Simulation summary

Compound	Space group	System	Theory	Result	measured
Sc2Ta2Al3	P6/mmm	+0.5% biaxial strain in the (0001) plane	DFT-PBEsol	lattice constant a 5.256 Å; lattice constant c 5.254 Å; density 7.038 g/cm³; mean distance to the nearest neighbour 2.711 Å; shortest distance from Ta to its first shell of neighbours 2.513 Å; longest distance from Ta to its first shell of neighbours 3.284 Å	-
Ag4MnO3	Ama2	-	PBE+U	lattice constant a 7.918 Å; lattice constant b 5.987 Å; lattice constant c 10.70 Å	-
α-copper indium diselenide	-	2 GPa	DFT-PBEsol	lattice constant a 5.709 Å; lattice constant c 11.50 Å; density 5.959 g/cm³; mean distance to the nearest neighbour 2.427 Å; shortest distance from Cu to its first shell of neighbours 2.370 Å; longest distance from Cu to its first shell of neighbours 2.370 Å	CuInSe2 (chalcopyrite, I-42d) at ambient pressure: a = 5.784, c = 11.614 Å (300 K, slightly In-rich, X-ray powder diffraction), density = 5.77 g/cm³
MnNbSi	P-62m	under biaxial strain of +3% in the (0001) plane	DFT-PBEsol	lattice constant a 6.557 Å; lattice constant c 3.299 Å; density 7.136 g/cm³; mean distance to the nearest neighbour 2.454 Å; shortest distance from Nb to its first shell of neighbours 2.589 Å; longest distance from Nb to its first shell of neighbours 2.842 Å	unstrained MnNbSi (Fe2P type, P-62m): a = 6.416, c = 3.553 Å (293 K)
NbTa3C4	Cmmm	under biaxial strain of +2% in the (001) plane	DFT-PBEsol	lattice constant a 6.410 Å; lattice constant b 9.053 Å; lattice constant c 3.106 Å; density 12.60 g/cm³; mean distance to the nearest neighbour 2.229 Å; shortest distance from Nb to its first shell of neighbours 2.241 Å	-
Ba2SrF6	P-3m1	-	DFT-PBEsol	lattice constant a 4.257 Å; lattice constant c 10.41 Å; density 4.841 g/cm³; mean distance to the nearest neighbour 2.560 Å; shortest distance from F to its first shell of neighbours 2.464 Å; longest distance from F to its first shell of neighbours 3.082 Å	-
CaF2-type nickel disilicide	-	uniaxial strain ε = +2% along [111]	DFT-PBE	lattice constant a 5.461 Å; density 4.687 g/cm³; mean distance to the nearest neighbour 2.358 Å; shortest distance from Si to its first shell of neighbours 2.358 Å; longest distance from Si to its first shell of neighbours 2.385 Å; mean transverse strain -0.519 %	unstrained NiSi2 (cubic Fm-3m): a = 5.406 Å (diffraction); unstrained NiSi2 (cubic, Fm-3m): density = 4.83 g/cm³ (298 K)
Ti3ZrSi4	Pm	under biaxial strain of -1% in the (001) plane	DFT-r2SCAN	lattice constant a 5.034 Å; lattice constant b 3.638 Å; lattice constant c 6.711 Å; density 4.692 g/cm³; mean distance to the nearest neighbour 2.493 Å; shortest distance from Ti to its first shell of neighbours 2.557 Å	-
VMnO4	P21/c	-	DFT-PBE	lattice constant a 5.360 Å; lattice constant b 4.544 Å; lattice constant c 5.397 Å; density 4.741 g/cm³; mean distance to the nearest neighbour 1.893 Å; β of the conventional cell 115.2 °	-
tellurium-I	-	uniaxial strain ε = +3% along [1-100]	PBE+D3(BJ)	lattice constant a 4.401 Å; lattice constant c 5.919 Å; density 6.522 g/cm³; mean distance to the nearest neighbour 2.907 Å; shortest distance from Te to its first shell of neighbours 2.904 Å; longest distance from Te to its first shell of neighbours 2.914 Å	unstrained Te (hexagonal, P3121): a = 4.45, c = 5.9 Å; unstrained Te (trigonal, P3121): density = 6.2 g/cm³
NbFe3Li3O8	R-3m	uniaxial strain ε = +0.75% along [0001]	DFT-PBE	lattice constant a 6.025 Å; lattice constant c 15.02 Å; density 4.317 g/cm³; mean distance to the nearest neighbour 2.059 Å; shortest distance from Nb to its first shell of neighbours 1.995 Å; longest distance from Nb to its first shell of neighbours 1.995 Å	-
Ga2CO	P3m1	2.5 GPa	DFT-PBE	lattice constant a 3.320 Å; lattice constant c 5.273 Å; density 5.524 g/cm³; mean distance to the nearest neighbour 1.980 Å; shortest distance from Ga to its first shell of neighbours 1.947 Å; longest distance from Ga to its first shell of neighbours 2.134 Å	-
In3Ga2AlP6	Cm	-	DFT-r2SCAN	lattice constant a 13.37 Å; lattice constant b 4.016 Å; lattice constant c 11.36 Å; density 4.199 g/cm³; mean distance to the nearest neighbour 2.409 Å; β of the conventional cell 115.4 °	-
Ca2ZrTiO6	P4/mmm	-	DFT-PBEsol	lattice constant a 5.603 Å; lattice constant c 3.994 Å; density 4.175 g/cm³; mean distance to the nearest neighbour 2.120 Å; shortest distance from Ti to another atom 1.922 Å	-
Zn3HgS4	P-4m2	under biaxial strain of -1.2% in the (001) plane	DFT-PBEsol	lattice constant a 3.810 Å; lattice constant c 11.25 Å; density 5.338 g/cm³; mean distance to the nearest neighbour 2.343 Å; shortest distance from S to its first shell of neighbours 2.314 Å; longest distance from S to its first shell of neighbours 2.520 Å	-
GeBi3SbTe7	P3m1	-	rVV10	lattice constant a 4.438 Å; lattice constant c 24.17 Å; density 6.906 g/cm³; mean distance to the nearest neighbour 3.111 Å; shortest distance from Ge to its first shell of neighbours 3.067 Å; longest distance from Ge to its first shell of neighbours 3.077 Å	-